PET-OMATPES (a learned potential that was trained on r2SCAN), at its own relaxed structure and not DFT's run on D023 hafnium trialuminide in #139 finished: volume = 17 Å³ per atom
BLYP run on double perovskite TaAlCa2O6 finished: static dielectric constant = 26 [observed: Ca(Al0.5Ta0.5)O3 (alloy, perovskite, P21/c): static permittivity 20 (ceramic, microwave frequency)]
DFT-HSE06 run on SnGaKSe4 in #23 finished: calculated least direct gap = 2.84 eV [observed: SnGaKSe4 (γ, cubic, Pa-3): band gap 2.1 eV]
r2SCAN+U run on hetaerolite (zinc manganese oxide) (remark: in its own antiferromagnetic order) finished: net magnetic moment = 0.0 μB per atom
revTPSS run on Ba2YCu3O7 in Pmmm finished: elastic constant C33 = 170 GPa, elastic constant C44 = 55.3 GPa, elastic constant C66 = 89.5 GPa
r2SCAN0 run on spinel iron thiochromite finished: net magnetic moment = 0.3 μB per atom [observed: saturation moment per atom 0.214 μB (spinel)]
B3LYP run on cubic double perovskite strontium aluminum niobate finished: volume = 12 Å³ per atom
HSEsol run on Nd4InSbS9 in P43212 finished: volume = 23 Å³ per atom [observed: volume 23.53 Å³/atom (293 K, diffraction)]